DFT results

* trigonal PbGe<sub>2</sub>Se<sub>2</sub>Te (P3m1): rMS-RPBEl volume per atom 26.4 Å³ per atom
* FeAl (Pm-3m): EAM (force field) volume per atom 13.5 Å³ per atom [lab value: volume 12.32 Å³/atom (diffraction)]
* monoclinic Mo<sub>4</sub>Ta<sub>2</sub>C<sub>3</sub> (C2/m), C2/m ordering, 50% unlike pairs: DFT-PBEsol volume per atom 12.7 Å³ per atom
* Ag10Au2In3Bi (Pmmm): DFT-PBEsol volume per atom 18.3 Å³ per atom